Calculated properties

Task: estimate the r2SCAN meta-GGA result for ZrNiSi2 in Cmcm.
Answer: formation energy -0.78 eV/atom

Task: estimate the HSE06 hybrid DFT result for a Pd atom occupying an Au lattice site in La6Ir2CoAu in R3 (1/4 substitution).
Answer: energy of substitution -0.40 eV

Task: estimate the WC result for a La atom occupying a Ti lattice site in TiGaF5 in C2/c (1/4 substitution).
Answer: calculated largest energy gap near the Fermi level 1.905 eV and calculated gap between the highest occupied and lowest unoccupied levels 0.161 eV

Q: What does DFT-LDA give for a Br atom occupying a S lattice site in MgAg2TiS4 in I-4 (1/16 substitution) (remark: doubtful: the moment doesn't fit the electron count, so bands are partly filled on this k-mesh)?
A: The total spin magnetic moment of the cell is 0.861 Bohr magnetons and the maximum local spin moment is 0.577 Bohr magnetons.

Task: estimate the HSEsol result for SnSTe in P2_1/m.
Answer: calculated bandgap energy 0.00 eV

Q: What does HSE06 hybrid DFT give for a N atom occupying a C lattice site in HfZrCS in P-6m2 (1/8 substitution)?
A: The energy of substitution is -0.85 eV.

Q: What does r2SCAN+SOC give for a neutral Sc monovacancy (site 1 of 2) in Sc4GaC2Bi in P-6m2 (32 atoms/cell)?
A: The mean density of states in a window of roughly ±0.4 eV centred on E_F is 0.439 states/eV per atom.

Task: estimate the r2SCAN meta-GGA result for HfPo (0 0 1) in Fm-3m (d_slab = 8.9 Å).
Answer: average nearest-neighbor distance 2.883 Å, film thickness measured between the outermost atomic centers 6.804 Å and shortest interatomic contact 2.710 Å

Q: What does DFT (PBEsol) give for Hf3TiZr4O4 in P3m1?
A: The formation energy is -1.81 eV/atom.

Task: estimate the DFT-LDA result for U2PN2 in P-3m1.
Answer: mean density of states in a window of roughly ±0.2 eV centred on E_F 1.842 states/eV per atom, spin polarization near the Fermi level 31.13 % and maximum local spin moment 0.426 Bohr magnetons
Experiment gives it an ordered moment of 1.7 μB (for U, 4 K, neutron diffraction).

Q: What does DFT (PBEsol) give for a Sn atom occupying an As lattice site in Bi3AsS3 in P2_1/m (1/4 substitution)?
A: The energy of substitution is 1.13 eV.

Task: estimate the r2SCAN meta-GGA result for Sc5SeS5 (0 1 0) in P-1 (d_slab = 16.4 Å).
Answer: WF 3.40 eV

Task: estimate the DFT-LDA result for a neutral Te monovacancy (site 7 of 10) in MgCdZn8Te10 in P1 (40-atom supercell, referenced to the pure elements) (remark: doubtful: it includes the strain energy of another functional's geometry).
Answer: energy of formation 3.42 eV

Q: What does r2SCAN+D3(BJ) give for a neutral N monovacancy (site 1 of 3) in Ga2AlN3 in P-4m2 (48-atom supercell, referenced to the pure elements) (remark: doubtful: the cell isn't fully relaxed)?
A: The energy of formation is 4.31 eV.

Q: What does DFT (PBEsol) give for Hf2ZrCo3 (1 1 0) in P4/mmm (d_slab = 8.8 Å)?
A: The surface formation energy is 1.79 J/m^2.

Q: What does DFT (PBEsol) give for a Sb atom occupying a Ti lattice site in Ba2ZrTiO6 in Fm-3m (1/4 substitution)?
A: The energy of substitution is 6.08 eV.

Q: What does DFT (PBEsol) give for a Mo atom occupying a Ge lattice site in GeCu2O4 in Fddd (1/4 substitution)?
A: The energy of substitution is -1.37 eV.

Q: What does HSE06 hybrid DFT give for a Ni atom occupying a Ge lattice site in Zr4Co7Ge6 in Im-3m (1/12 substitution)?
A: The mean density of states in a window of roughly ±0.4 eV centred on E_F is 0.160 states/eV per atom.

Q: What does optPBE-vdW give for an Au atom occupying a Hg lattice site (7-fold site) in CsHg in P-1 (1/16 substitution)?
A: The mean density of states in a window of roughly ±0.4 eV centred on E_F is 0.701 states/eV per atom.

Task: estimate the HSE06 hybrid DFT result for neutral Ni on the Al site (10-fold site) in MgNi4Al8 in C2/m (26-atom supercell, referenced to the pure elements) (remark: doubtful: it includes the strain energy of another functional's geometry).
Answer: energy of formation -0.36 eV

Task: estimate the MACE-MPA-0 (machine-learned potential) result for MgCd3Zn2Te5Se in Cm.
Answer: polycrystalline transverse sound velocity 1.678 km/s and Debye temperature from elastic wave velocities 174.8 K

Q: What does DFT-LDA give for a Pd atom occupying a Cu lattice site in Ti3Co2Cu3 in P-62m (1/9 substitution) (remark: doubtful: it includes the strain energy of another functional's geometry)?
A: The energy of substitution is -0.95 eV.

Task: estimate the r2SCAN meta-GGA result for Hf5ScAu8 in Amm2 (remark: doubtful: the average over energy may be far from the value at the Fermi level itself, and can even change the other way).
Answer: mean density of states in a window of roughly ±0.4 eV centred on E_F 0.549 states/eV per atom

Q: What does optB88-vdW give for La2Pd3ZnGe4 in C222?
A: The mean density of states in a window of roughly ±0.4 eV centred on E_F is 0.415 states/eV per atom.

Q: What does r2SCAN meta-GGA give for a (100) film of Sc2Zn2Sn (about 10 Å thick (on the ordered crystal's own axes), with Lu for the outermost Sc)?
A: The WF is 3.47 eV.

Q: What does HSE06 hybrid DFT give for MgTiO3 (1 0 0) in P-1 (d_slab = 20.1 Å)?
A: The calculated minimum direct band gap is 5.261 eV.
In the lab, bulk MgTiO3 (geikielite, R-3) shows a band gap of 3.7 eV.

Task: estimate the r2SCAN+rVV10 result for Rh2PdSn in I4/mmm.
Answer: calculated bandgap energy 0.00 eV

Q: What does r2SCAN meta-GGA give for As substituting for Ge in Mg2YCu2Ge2 in R-3m (1 in 14) (remark: doubtful)?
A: The energy of substitution is -0.06 eV.

Q: What does HSE06 hybrid DFT give for the (100) surface of BaIrPtGa2 in P4/nmm (10.9 Å film) (remark: doubtful: it includes the strain energy of another functional's geometry)?
A: The surface formation energy is 1.04 J/m^2.

Task: estimate the PET-OMat-S (machine-learned potential) result for a neutral Se vacancy in CuSeO4 in C2/c (36-atom cell, from the pure elements).
Answer: energy of formation 3.51 eV

Q: What does DFT (PBEsol) give for BaSrPt in P3m1?
A: The softest optical mode frequency at q = 0 (negative if unstable) is 75.55 1/cm.

Task: estimate the vdW-DF3-opt2 result for ZrTaPtGe2 in Cm.
Answer: V/N 17.1 Å³/atom